Formula  Symmetry  Case  Functional  Volume [Å³/atom]  lab value
TiNiSi  F-43m  -3.6% biaxial strain in the (110) plane  rev-vdW-DF2  13.6  unstrained TiNiSi (Pnma): volume = 13.19 Å³/atom (diffraction)